| Crystal | Functional | ω_max(Γ) without LO-TO splitting [cm⁻¹] | Wavenumber of the most intense infrared absorption band [cm⁻¹] | Fraction of the total IR intensity in the strongest line [%] | Maximum IR mode intensity [km/mol per formula unit] | ΣI_IR/V (all modes) [km/mol per Å³] | experiment |
|---|---|---|---|---|---|---|---|
| phenacite-type Ge₃N₄ | DFT (r2SCAN) | 917 | 761 | 54 | 3966 | 84.43 | Ge3N4 (Fd-3m): highest zone-centre phonon 856 cm⁻¹ (powder, Raman spectroscopy) |